First-principles data

Q: What does DFT-HSE06 give for a neutral Ga interstitial in Zr4FeGa in P4/mcc (24-atom cell, from the pure elements) (remark: doubtful: it includes the strain energy of another functional's geometry)?
A: The formation energy is 0.0 eV.

Task: estimate the DFT-HSE06 result for the (110) ordered Zr$_{0.5}$Ti$_{0.5}$O$_{2}$ surface in I4$_{1}$md, #109 (4.7 Å thick film).
Answer: calculated band gap 5.5 eV
As measured, bulk Zr0.5Ti0.5O2 (alloy, Pbcn) has a band gap of 3.65 eV (diffuse reflectance at room temperature).

Q: What does DFT-PBEsol give for RuRh4Pt4 in I4/mmm?
A: The formation energy is 0.0 eV per atom.

Task: estimate the EV93 result for a Bi$_{\mathrm{Mn}}$ center in manganese aluminum in P4/mmm, #123 (doped with 12.5% bismuth).
Answer: density of states within about 0.4 eV of the Fermi level 0.573 states/eV per atom, spin polarisation near the Fermi level -21.93 %, net spin moment of the cell 16.93 μB and largest spin moment on one atom 2.645 μB

Q: What does DFT-HSE06 give for the (100) ordered In$_{0.8}$Al$_{0.2}$P surface in I-4m2, #119 (4.1 Å thick film)?
A: The calculated smallest direct gap is 2.654 eV.
Measurements on In0.8Al0.2P (P63mc) find a band gap of 1.8 eV (nanostructure, 300 K, broad cathodoluminescence peak assigned to the shell).

Task: estimate the HSEsol result for calcium pyroniobate in Fd-3m, #227.
Answer: calculated widest gap near the Fermi level 3.076 eV and calculated gap between filled and empty levels 3.076 eV
Measurements on Ca2Nb2O7 (phase not stated) find a band gap of 4.3 eV (powder).

Q: What does HISS give for BiPdPt$_{8}$Sc$_{2}$ in Cm, #8 (close dopant pair)?
A: The density of states within about 0.4 eV of the Fermi level is 0.381 states/eV per atom.

Task: estimate the DFT-HSE06 result for a Cl$_{\mathrm{N}}$ center in rock-salt hafnium nitride in Fm-3m, #225 (sublattice concentration 1/27) (remark: doubtful).
Answer: substitution energy 5.6 eV